Formula & Space group & Case & lab value & Functional & Remark & m$_{e}$* [m₀] \\
\hline
GeTiO$_{4}$ & P-42$_{1}$m & +1.6% biaxial strain in the (001) plane & - & GGA-PBE & - & 1.45 \\
Li4GeCO6 & C2 & at 12 GPa & - & mBJ & - & 2.03 \\
rutile-type calcium bromide & - & - & - & r²SCAN & - & 0.80 \\
MoW$_{2}$O$_{9}$ & P-3m1 & +1.2% biaxial strain in the (11-20) plane & - & r²SCAN & doubtful & 0.24 \\
Ca4PSbO & I4mm & - & - & GGA-PBE & - & 0.26 \\
R-phase bismuth ferrite & - & +3.6% biaxial strain in the (0001) plane, other dimensions held & - & WC & - & 4.84 \\
open-framework silicon (Si24) & - & at 2 GPa & Si (Fd-3m) at ambient pressure: electron mass 0.26 mₑ (a conductivity mass) & GFN1-xTB (tight binding) & doubtful & 0.40 \\
Al$_{3}$GaCdZnO$_{8}$ & R3m & +1.5% biaxial strain in the (0001) plane, other dimensions held & - & GGA-PBEsol & - & 0.28 \\
Hf2ZrTiO8 & P2/m & +1.5% uniaxial strain along [001] & - & r²SCAN & doubtful & 1.64 \\
BST50 & Pm & +2.25% uniaxial strain along [010] & - & GGA-PBE & doubtful: the cells may differ in a second way, such as a distortion that only some of them made, so their differences needn't come from the stated change & 0.60 \\
TiSnSr$_{2}$O$_{6}$ & Pmm2 & - & - & r²SCAN & doubtful & 1.07 \\
SnSSe & - & atomically thin sheet & - & GGA-PBEsol & doubtful & 0.33 \\
cubic CsO$_{4}$Cl & F-43m & -0.5% uniaxial strain along [110] & - & GGA-PBE & - & 0.57 \\
NbTaAg$_{2}$O$_{6}$ & R3 & at 6 GPa & - & GGA-PBE & - & 0.45 \\
Zr$_{3}$Si$_{3}$N$_{8}$ & P-6 & on the lattice of Ge3Si3N8 & - & optB88-vdW & - & 0.49 \\
TaLaBa$_{2}$O$_{6}$ & R-3 & +4.5% biaxial strain in the (0001) plane, other dimensions held & - & r²SCAN & - & 0.74 \\
YTaO4 & P-4m2 & - & - & GGA-PBEsol & doubtful & 0.66 \\
ZrAl$_{2}$CaO$_{6}$ & R32 & - & - & WC & - & 1.81 \\
In2AlPAs2 & Cm & +0.8% uniaxial strain along [010] & - & DFT-LDA & - & 0.05 \\
Bi$_{4}$KO$_{6}$I & P6/mmm & - & - & GGA-PBEsol & - & 0.33 \\
Cd2BiTaO6 & R-3 & - & - & GGA-PBE & - & 0.44 \\
GeInSb$_{3}$S$_{7}$ & P3m1 & on the lattice of GeBiSb3S7 & - & rVV10 & - & 0.24 \\
Be$_{3}$Cd$_{3}$S$_{5}$Se & P3m1 & - & - & GGA-PBEsol & - & 0.23 \\
Li$_{16}$Sb$_{2}$N$_{8}$O & R-3 & at 6 GPa & - & GGA-PBE & - & 0.48 \\